Relaxed structures from a DFT study of interstitial Fe in BaTiO3 (P4mm)

They can include metastable forms and reference structures, such as a clean host or a free molecule. Learned potentials proposed many of the starting structures, and made any amorphous part.

A periodic cell (Ba12FeO36Ti12), relaxed in DD-RSH-CAM with forces of up to 0.14 eV/Å left:
61
Lattice="-3.972 -7.944 -4.1134 3.972 -7.944 4.1134 -7.944 3.972 4.1134" pbc="T T T"
Ti -5.943 -5.96 -2.185
Fe -3.964 -7.937 -2.051
O -1.99 -11.909 -2.033
O -3.968 -9.91 -2.017
O -5.938 -7.951 -2.008
O -1.999 -7.955 -1.988
O -7.947 -5.97 -2.014
O -2.004 -3.968 -2.039
O -3.974 -5.981 -1.948
Ba -7.953 -3.976 -0.062
Ba -3.951 -11.884 -0.029
Ba -0.036 -7.938 -0.029
Ba -3.97 -4.004 -0.011
O -1.965 -13.894 0.138
O -5.925 -9.903 0.149
O -9.927 -5.95 0.116
O -5.938 -2.01 0.145
O -1.986 -1.995 0.138
O -1.985 -9.934 0.191
O -5.961 -5.96 0.193
O -1.98 -5.952 0.204
Ba -3.945 -7.917 0.448
Ti -5.965 -9.929 1.941
Ti -9.943 -5.961 1.905
Ti -9.95 -2.005 1.904
Ti -5.978 -1.994 1.94
Ti -2.003 -1.99 1.935
O -5.932 -11.915 2.046
Ti -1.939 -9.976 1.986
O -7.941 -9.906 2.042
O 1.951 -7.933 2.029
Ti -6.021 -5.918 1.989
Ti -1.953 -5.912 2.002
O -1.982 -11.921 2.124
O 0.01 -9.954 2.122
O -5.971 -7.949 2.144
O -7.949 -5.956 2.108
O 0.024 -5.934 2.113
O -5.972 -3.966 2.124
O -1.963 -3.959 2.129
O -7.928 -1.991 2.087
O -3.959 -1.99 2.114
O -5.946 0.006 2.082
O -3.969 -9.936 2.156
O -1.949 -7.942 2.168
O -3.955 -5.929 2.175
Ba -7.959 -7.963 4.041
Ba -3.977 -3.971 4.038
Ba -7.958 0.012 4.027
Ba 0.029 -7.956 4.054
Ba -3.965 -7.95 4.111
Ba -3.953 -0.003 4.065
O -5.988 -9.951 4.226
O -6.004 -5.97 4.21
O -1.937 -5.958 4.225
O -5.98 -1.957 4.216
Ti -5.994 -6.015 5.999
Ti -1.929 -5.997 6.013
Ti -5.999 -1.956 6.001
O -3.974 -5.983 6.142
Ba -3.988 -3.995 7.762

A periodic cell (Ba12FeO36Ti12, net moment 2 μB), relaxed in DD-RSH-CAM with forces of up to 0.16 eV/Å left:
61
Lattice="-3.972 -7.944 -4.1134 3.972 -7.944 4.1134 -7.944 3.972 4.1134" pbc="T T T"
Ti -5.99 -5.945 -2.2
O -1.99 -11.897 -2.022
O -3.946 -9.91 -2.016
O -5.917 -8.041 -1.997
O -2.008 -8.041 -1.989
Fe -3.963 -7.929 -2.033
O -3.973 -6.003 -1.929
Ba -7.966 -3.967 -0.062
O -1.995 -13.903 0.049
Ba -3.956 -11.856 -0.025
Ba -0.046 -7.936 -0.024
Ba -3.979 -4.024 -0.033
O -9.923 -5.987 0.108
O -5.918 -2 0.143
O -1.99 -2.013 0.123
O -5.918 -9.907 0.191
O -1.981 -9.919 0.218
O -5.98 -5.962 0.199
O -1.963 -5.941 0.191
Ba -3.951 -7.932 0.574
Ti -9.884 -6.024 1.889
Ti -9.907 -1.98 1.918
Ti -6.006 -1.981 1.94
Ti -2.062 -2.045 1.913
Ti -1.926 -10.002 2.006
Ti -5.963 -9.94 1.993
O 1.942 -7.906 2.014
Ti -6.02 -5.904 1.995
Ti -1.936 -5.927 2.004
O -5.949 -11.911 2.06
O -1.975 -11.842 2.145
O 1.964 -11.835 2.062
O -7.952 -9.897 2.053
O 0.014 -9.911 2.119
O -7.961 -5.961 2.111
O 0.02 -5.908 2.094
O -5.961 -3.982 2.132
O -1.949 -3.957 2.138
O -7.844 -1.983 2.084
O -3.926 -2.011 2.116
O -5.935 0.004 2.063
O -4.062 1.989 2.092
O -3.973 -9.926 2.179
O -5.974 -7.934 2.165
O -1.943 -7.888 2.182
O -3.952 -5.917 2.165
Ba 0.03 -7.949 4.046
Ba -3.978 -3.965 4.047
Ba -7.95 0.019 4.026
Ba -7.962 -7.995 4.062
Ba -3.966 -7.939 4.125
Ba -3.929 -0.028 4.06
O -5.975 -9.964 4.17
O -6.017 -5.954 4.187
O -1.944 -5.943 4.196
O -5.968 -1.94 4.222
Ti -6.002 -6.027 5.979
Ti -1.913 -6.001 5.991
Ti -6.008 -1.971 6.028
O -3.998 -5.978 6.121
Ba -4.011 -4.003 7.671

A periodic cell (Ba12FeO36Ti12, charge +2, net moment 4 μB), relaxed in HSE06 with forces of up to 0.11 eV/Å left:
61
Lattice="-3.972 -7.944 -4.1134 3.972 -7.944 4.1134 -7.944 3.972 4.1134" pbc="T T T"
Ti -6.034 -5.9 -2.221
O -1.984 -11.892 -2.037
O -3.939 -9.895 -2.021
Fe -3.959 -7.953 -2.028
O -5.906 -7.946 -2.002
O -2.009 -7.938 -1.995
O -7.902 -5.976 -2.024
O -3.953 -6.003 -1.983
O -1.995 -3.995 -2.031
Ba -7.963 -3.977 -0.056
Ba -3.975 -11.852 -0.037
Ba -0.067 -7.933 -0.032
Ba -3.983 -4.037 -0.031
O -1.981 -13.892 0.114
O -9.905 -5.97 0.095
O -1.983 -2.001 0.111
O -5.919 -9.897 0.158
O -1.985 -9.933 0.219
O -5.958 -5.959 0.222
O -1.98 -5.948 0.22
O -5.935 -2.022 0.15
Ba -3.961 -7.908 0.58
Ti -5.989 -9.926 1.939
Ti -9.875 -6.035 1.874
Ti -5.979 -1.986 1.933
Ti -2.063 -2.05 1.902
Ti -9.884 -1.931 1.888
Ti -1.977 -9.962 1.995
O 1.941 -7.943 2.016
Ti -6.011 -5.895 2.003
Ti -1.943 -5.924 2.009
O -1.962 -11.951 2.131
O -5.924 -11.927 2.061
O 0.026 -9.972 2.126
O -7.971 -5.944 2.121
O 0.033 -5.917 2.106
O -5.976 -3.958 2.149
O -1.951 -3.934 2.13
O -7.954 -1.982 2.083
O -3.937 -1.994 2.099
O -5.927 -0.007 2.074
O -3.94 -9.951 2.176
O -5.976 -7.957 2.177
O -1.931 -7.942 2.189
O -3.952 -5.915 2.198
Ba -7.968 -7.973 4.047
Ba -3.984 -3.969 4.04
Ba -7.955 0.025 4.037
Ba 0.018 -7.954 4.057
Ba -3.964 -7.931 4.117
Ba -3.924 -0.009 4.053
O -5.974 -9.946 4.23
O -6.015 -5.974 4.221
O -1.924 -5.95 4.213
O -5.984 -1.95 4.201
Ti -6.052 -5.984 6
Ti -1.982 -5.997 5.998
Ti -6.018 -1.97 5.981
O -3.937 -6.003 6.127
O -3.975 -1.971 6.152
Ba -4.002 -4 7.686

A periodic cell (Ba12FeO36Ti12, charge +1, net moment 3 μB), relaxed in HSE06 with forces of up to 0.23 eV/Å left:
61
Lattice="-3.972 -7.944 -4.1134 3.972 -7.944 4.1134 -7.944 3.972 4.1134" pbc="T T T"
Ti -6.024 -5.908 -2.211
O -1.995 -11.899 -2.022
O -3.94 -9.86 -2.012
O -1.925 -8.018 -1.975
O -5.865 -7.949 -2
Fe -3.848 -7.851 -2.043
O -7.913 -5.985 -2.013
O -4.04 -5.93 -1.959
Ba -3.981 -11.86 -0.039
Ba -0.049 -7.95 -0.016
Ba -7.977 -3.973 -0.047
Ba -3.996 -4.013 -0.016
O -1.996 -13.892 0.117
O -9.913 -5.978 0.102
O -5.925 -2.014 0.139
O -1.971 -1.981 0.087
O -5.917 -9.908 0.181
O -1.993 -9.941 0.22
O -5.965 -5.969 0.227
O -1.99 -5.959 0.17
Ba -3.996 -7.939 0.56
Ti -9.899 -6.033 1.887
Ti -9.939 -1.999 1.932
Ti -6.019 -1.98 1.942
Ti -2.039 -2.014 1.896
Ti -1.982 -9.968 2.003
Ti -6.003 -9.937 1.974
O 1.935 -7.887 2.011
Ti -6.035 -5.9 2.012
Ti -1.969 -5.931 1.984
O -5.927 -11.936 2.063
O -1.995 -11.937 2.135
O 1.978 -11.856 2.086
O 0.008 -9.95 2.122
O -7.949 -5.981 2.126
O 0.018 -5.916 2.08
O -5.952 -3.975 2.144
O -1.937 -3.938 2.103
O -7.868 -1.966 2.087
O -3.889 -1.977 2.099
O -5.911 0.006 2.07
O -3.944 -9.947 2.188
O -5.967 -7.969 2.192
O -1.947 -7.931 2.171
O -3.926 -5.925 2.181
Ba -3.974 -3.966 4.03
Ba -7.956 0.02 4.037
Ba -7.968 -7.99 4.058
Ba -3.983 -7.951 4.128
Ba 0.006 -7.954 4.052
Ba -3.929 -0.014 4.054
O -6.004 -9.98 4.216
O -6.006 -5.966 4.214
O -1.92 -5.949 4.202
O -5.969 -1.94 4.184
Ti -6.05 -6.045 6.012
Ti -1.977 -5.999 5.991
Ti -6.027 -1.986 5.976
O -3.927 -5.999 6.117
O -3.976 -1.969 6.154
Ba -4.028 -4.017 7.663

A periodic cell (Ba12FeO36Ti12), relaxed in HSE06 with forces of up to 0.17 eV/Å left:
61
Lattice="-3.972 -7.944 -4.1134 3.972 -7.944 4.1134 -7.944 3.972 4.1134" pbc="T T T"
Ti -5.986 -5.944 -2.193
O -2.001 -11.882 -2.027
O -3.945 -9.866 -2.012
O -5.818 -8.022 -1.996
Fe -3.912 -7.976 -2.03
O -2.028 -8.012 -1.964
O -3.974 -6.093 -1.937
Ba -7.959 -3.965 -0.064
Ba -3.959 -11.873 -0.019
Ba -0.034 -7.949 -0.013
Ba -3.976 -4.019 -0.032
O -1.994 -13.896 0.064
O -9.928 -5.965 0.1
O -5.928 -1.998 0.136
O -1.986 -2.006 0.102
O -5.921 -9.91 0.17
O -1.987 -9.924 0.199
O -5.977 -5.955 0.178
O -1.968 -5.941 0.168
Ba -3.964 -7.932 0.521
Ti -9.889 -6.016 1.893
Ti -9.931 -2.002 1.922
Ti -6.023 -1.976 1.945
Ti -2.055 -2.034 1.911
Ti -1.935 -10.006 2
Ti -5.959 -9.942 1.978
O 1.94 -7.894 2.025
Ti -6.005 -5.906 1.988
Ti -1.941 -5.943 1.991
O -5.953 -11.908 2.07
O -1.963 -11.857 2.139
O 1.944 -11.865 2.064
O -7.955 -9.896 2.053
O 0.005 -9.908 2.125
O -7.961 -5.945 2.108
O 0.018 -5.906 2.094
O -5.951 -3.978 2.13
O -1.942 -3.94 2.131
O -7.874 -1.993 2.086
O -3.913 -1.978 2.109
O -5.953 -0.001 2.078
O -4.049 1.971 2.099
O -3.977 -9.927 2.175
O -5.975 -7.929 2.16
O -1.945 -7.876 2.176
O -3.957 -5.909 2.156
Ba -7.959 -7.987 4.049
Ba -7.958 0.013 4.031
Ba 0.024 -7.952 4.051
Ba -3.971 -7.937 4.11
Ba -3.977 -3.968 4.059
Ba -3.929 -0.024 4.071
O -5.978 -9.961 4.185
O -6.012 -5.958 4.196
O -1.949 -5.941 4.203
O -5.97 -1.941 4.205
Ti -5.993 -6.037 6.002
Ti -1.92 -5.992 6.009
Ti -5.999 -1.988 6.02
O -4.008 -5.984 6.141
Ba -4.019 -3.987 7.738

A periodic cell (Ba12FeO36Ti12, charge +2, net moment 2 μB), relaxed in DD-RSH-CAM:
61
Lattice="-3.972 -7.944 -4.1134 3.972 -7.944 4.1134 -7.944 3.972 4.1134" pbc="T T T"
Ti -6.019 -5.915 -2.225
O -2 -11.88 -2.046
O -3.941 -9.833 -2.02
O -5.841 -7.945 -1.999
Fe -3.95 -7.946 -2.027
O -2.064 -7.94 -1.999
O -3.953 -6.057 -1.983
O -7.892 -5.99 -2.028
O -2.012 -4.006 -2.039
Ba -7.956 -3.983 -0.064
Ba -3.964 -11.851 -0.034
Ba -0.071 -7.929 -0.035
Ba -3.973 -4.034 -0.022
O -1.976 -13.894 0.12
O -9.912 -5.965 0.099
O -1.976 -1.998 0.115
O -5.918 -9.898 0.175
O -1.984 -9.933 0.235
O -5.957 -5.955 0.238
O -1.98 -5.949 0.234
O -5.936 -2.023 0.16
Ba -3.96 -7.909 0.573
Ti -5.987 -9.93 1.942
Ti -9.891 -6.019 1.868
Ti -5.983 -1.989 1.934
Ti -2.045 -2.034 1.898
Ti -9.9 -1.945 1.881
Ti -1.968 -9.967 1.998
O 1.937 -7.944 2.008
Ti -6.017 -5.896 2.007
Ti -1.94 -5.919 2.011
O -1.949 -11.961 2.134
O -5.926 -11.931 2.057
O 0.025 -9.968 2.127
O -7.979 -5.93 2.118
O 0.033 -5.921 2.107
O -5.969 -3.955 2.15
O -1.934 -3.924 2.132
O -7.961 -1.993 2.077
O -3.923 -1.977 2.098
O -5.938 -0.008 2.07
O -3.94 -9.954 2.177
O -5.979 -7.953 2.176
O -1.931 -7.942 2.191
O -3.947 -5.913 2.198
Ba -7.977 -7.966 4.035
Ba -3.981 -3.963 4.032
Ba -7.964 0.015 4.026
Ba 0.022 -7.956 4.057
Ba -3.97 -7.935 4.115
Ba -3.925 -0.006 4.053
O -5.981 -9.953 4.233
O -6.021 -5.975 4.226
O -1.922 -5.952 4.221
O -5.986 -1.947 4.207
Ti -6.051 -5.99 5.995
Ti -1.98 -6.004 5.994
Ti -6.021 -1.968 5.978
O -3.942 -6.005 6.122
O -3.978 -1.97 6.151
Ba -4.01 -4.002 7.685

A periodic cell (Ba12FeO36Ti12, charge +2, net moment 4 μB), relaxed in DD-RSH-CAM with forces of up to 0.15 eV/Å left:
61
Lattice="-3.972 -7.944 -4.1134 3.972 -7.944 4.1134 -7.944 3.972 4.1134" pbc="T T T"
Ti -6.037 -5.899 -2.226
O -1.985 -11.892 -2.044
O -3.936 -9.9 -2.027
Fe -3.96 -7.952 -2.019
O -5.911 -7.947 -2.006
O -2.005 -7.938 -2.003
O -7.901 -5.976 -2.028
O -3.95 -5.998 -1.987
O -1.997 -3.995 -2.037
Ba -7.961 -3.978 -0.057
Ba -3.97 -11.849 -0.039
Ba -0.071 -7.929 -0.038
Ba -3.979 -4.039 -0.033
O -1.985 -13.888 0.12
O -9.901 -5.974 0.1
O -1.987 -2.006 0.117
O -5.92 -9.9 0.171
O -1.982 -9.933 0.234
O -5.958 -5.956 0.239
O -1.978 -5.947 0.235
O -5.936 -2.022 0.158
Ba -3.959 -7.905 0.582
Ti -5.991 -9.928 1.941
Ti -9.873 -6.037 1.87
Ti -2.064 -2.052 1.898
Ti -5.979 -1.987 1.932
Ti -9.881 -1.927 1.883
Ti -1.974 -9.966 1.998
O 1.939 -7.945 2.011
Ti -6.016 -5.892 2.008
Ti -1.94 -5.92 2.012
O -1.962 -11.953 2.132
O -5.926 -11.929 2.06
O 0.028 -9.969 2.124
O -7.971 -5.944 2.121
O 0.035 -5.92 2.105
O -5.973 -3.957 2.148
O -1.949 -3.933 2.132
O -7.954 -1.98 2.079
O -3.936 -1.994 2.097
O -5.931 -0.007 2.069
O -3.936 -9.948 2.176
O -5.974 -7.958 2.176
O -1.933 -7.942 2.191
O -3.948 -5.916 2.2
Ba -7.972 -7.972 4.044
Ba -3.986 -3.968 4.037
Ba -7.959 0.022 4.032
Ba -3.922 -0.01 4.048
Ba 0.02 -7.955 4.057
Ba -3.966 -7.929 4.121
O -5.97 -9.943 4.234
O -6.018 -5.974 4.226
O -1.924 -5.95 4.217
O -5.985 -1.95 4.207
Ti -6.057 -5.986 5.996
Ti -1.98 -6 5.993
Ti -6.022 -1.968 5.978
O -3.934 -6.002 6.124
O -3.974 -1.972 6.151
Ba -4.007 -4.002 7.673

A periodic cell (Ba12FeO36Ti12, charge +1, net moment 1 μB), relaxed in DD-RSH-CAM with forces of up to 0.14 eV/Å left:
61
Lattice="-3.972 -7.944 -4.1134 3.972 -7.944 4.1134 -7.944 3.972 4.1134" pbc="T T T"
Ti -6.013 -5.917 -2.217
O -1.993 -11.892 -2.026
O -3.951 -9.872 -2.024
O -5.876 -7.965 -2.002
Fe -3.991 -7.987 -2.024
O -2.098 -8.032 -1.975
O -4.05 -6.094 -1.957
O -7.9 -5.982 -2.011
Ba -7.971 -3.969 -0.062
Ba -3.976 -11.85 -0.028
Ba -0.064 -7.935 -0.029
Ba -3.989 -4.031 -0.031
O -1.99 -13.888 0.123
O -9.91 -5.979 0.107
O -5.912 -2.019 0.139
O -1.978 -1.99 0.107
O -5.91 -9.9 0.193
O -1.985 -9.945 0.232
O -5.968 -5.958 0.244
O -1.976 -5.942 0.19
Ba -3.972 -7.914 0.562
Ti -9.907 -6.018 1.881
Ti -9.929 -1.98 1.913
Ti -6.013 -1.988 1.935
Ti -2.06 -2.042 1.895
Ti -1.963 -9.969 2.004
O -7.94 -9.904 2.038
Ti -5.989 -9.927 1.988
Ti -6.046 -5.892 2.019
Ti -1.96 -5.923 1.995
O -1.953 -11.952 2.133
O -5.917 -11.931 2.058
O 1.966 -11.823 2.076
O 0.009 -9.932 2.116
O -7.967 -5.936 2.125
O 0.032 -5.912 2.087
O -5.944 -3.972 2.142
O -1.938 -3.938 2.118
O -7.845 -1.981 2.078
O -3.896 -1.991 2.102
O -5.907 0.013 2.065
O -3.926 -9.939 2.183
O -5.963 -7.941 2.185
O -1.937 -7.925 2.172
O -3.908 -5.917 2.187
Ba -7.961 -7.982 4.047
Ba 0.02 -7.952 4.049
Ba -3.978 -3.962 4.038
Ba -7.96 0.022 4.02
Ba -3.979 -7.947 4.136
Ba -3.92 -0.016 4.059
O -5.987 -9.966 4.167
O -6.008 -5.95 4.207
O -1.91 -5.947 4.206
O -5.969 -1.936 4.196
Ti -6.045 -6.018 5.997
Ti -1.968 -6.003 5.986
Ti -6.026 -1.97 5.976
O -3.917 -5.982 6.117
O -5.996 -3.921 6.127
Ba -4.002 -3.989 7.687

A periodic cell (Ba12FeO36Ti12, charge +1, net moment 3 μB), relaxed in DD-RSH-CAM:
61
Lattice="-3.972 -7.944 -4.1134 3.972 -7.944 4.1134 -7.944 3.972 4.1134" pbc="T T T"
Ti -6.028 -5.897 -2.222
O -1.988 -11.897 -2.028
O -3.946 -9.899 -2.032
O -5.905 -7.965 -2.011
O -1.997 -8.038 -1.984
Fe -3.938 -7.932 -2.027
O -7.91 -5.975 -2.014
O -4.06 -5.993 -1.967
Ba -7.974 -3.969 -0.051
Ba -3.981 -11.844 -0.039
Ba -0.06 -7.941 -0.025
Ba -3.996 -4.03 -0.029
O -2.003 -13.881 0.12
O -9.902 -5.99 0.102
O -5.914 -2.019 0.14
O -1.984 -1.991 0.097
O -5.912 -9.902 0.202
O -1.988 -9.941 0.239
O -5.966 -5.964 0.249
O -1.983 -5.95 0.179
Ba -3.984 -7.926 0.586
Ti -9.887 -6.035 1.875
Ti -9.923 -1.977 1.922
Ti -6.014 -1.986 1.938
Ti -2.063 -2.042 1.889
Ti -1.973 -9.967 2.009
O -7.942 -9.91 2.046
Ti -5.997 -9.931 1.996
O 1.943 -7.888 2.014
Ti -6.04 -5.896 2.023
Ti -1.96 -5.924 1.988
O -5.919 -11.933 2.065
O -1.978 -11.942 2.136
O 1.976 -11.83 2.077
O 0.01 -9.939 2.119
O -7.957 -5.96 2.128
O 0.028 -5.912 2.077
O -5.95 -3.975 2.144
O -1.946 -3.941 2.109
O -7.848 -1.97 2.08
O -3.9 -1.997 2.1
O -5.903 0.011 2.057
O -3.93 -9.941 2.193
O -5.966 -7.951 2.195
O -1.94 -7.923 2.173
O -3.909 -5.921 2.187
Ba 0.016 -7.951 4.049
Ba -3.976 -3.964 4.039
Ba -7.955 0.022 4.024
Ba -7.965 -7.985 4.053
Ba -3.981 -7.945 4.135
Ba -3.918 -0.02 4.052
O -5.994 -9.971 4.183
O -6.01 -5.952 4.213
O -1.911 -5.945 4.202
O -5.965 -1.939 4.192
Ti -6.053 -6.031 6.005
Ti -1.966 -6.001 5.986
Ti -6.029 -1.977 5.973
O -3.913 -5.984 6.115
Ba -4.014 -4.005 7.668

A periodic cell (Ba12FeO36Ti12, net moment 2 μB), relaxed in DD-RSH-CAM with forces of up to 0.15 eV/Å left:
61
Lattice="-3.972 -7.944 -4.1134 3.972 -7.944 4.1134 -7.944 3.972 4.1134" pbc="T T T"
Ti -5.98 -5.921 -2.186
Fe -3.923 -7.903 -2.082
O -1.969 -11.929 -2.015
O -3.945 -9.982 -2.004
O -5.997 -7.952 -1.985
O -7.963 -5.95 -2.006
O -4.087 -5.875 -1.974
Ba -0.027 -7.949 -0.027
Ba -7.973 -3.965 -0.041
Ba -3.991 -3.987 -0.025
O -2.005 -13.895 0.145
O -9.927 -5.981 0.12
O -1.986 -5.956 0.14
O -5.927 -2 0.142
O -1.979 -1.974 0.135
O -5.926 -9.915 0.175
O -1.988 -9.945 0.201
O -5.967 -5.962 0.198
Ba -3.983 -7.946 0.404
Ti -9.925 -5.991 1.907
Ti -6.008 -1.994 1.943
Ti -2.045 -2.007 1.925
Ti -1.953 -9.97 1.981
Ti -5.969 -9.942 1.981
O 1.964 -7.904 2.047
Ti -6.036 -5.93 1.985
Ti -1.983 -5.932 1.958
Ti -9.929 -1.984 1.955
O -5.94 -11.922 2.076
O -2.022 -11.909 2.136
O 1.98 -11.82 2.094
O -7.938 -9.923 2.064
O -0.01 -9.929 2.111
O -1.964 -7.926 2.137
O -7.921 -5.995 2.118
O -3.913 -5.95 2.142
O 0.025 -5.932 2.076
O -9.837 -4.09 2.135
O -5.944 -3.982 2.128
O -1.968 -3.967 2.106
O -7.842 -1.975 2.097
O -3.916 -2.005 2.114
O -5.921 0.019 2.077
O -3.965 -9.921 2.155
O -5.943 -7.944 2.152
Ba 0.016 -7.951 4.047
Ba -3.968 -3.974 4.044
Ba -7.956 0.026 4.043
Ba -7.95 -7.983 4.059
Ba -3.974 -7.954 4.109
Ba 0.002 -3.939 4.072
Ba -3.948 -0.012 4.072
O -5.986 -9.959 4.202
O -5.988 -5.953 4.21
O -1.938 -5.955 4.218
O -5.956 -1.957 4.205
Ti -5.981 -6.016 6.003
Ti -1.937 -5.999 6.006
Ti -6.006 -1.968 5.991
O -3.97 -5.958 6.145
Ba -4.001 -3.993 7.8
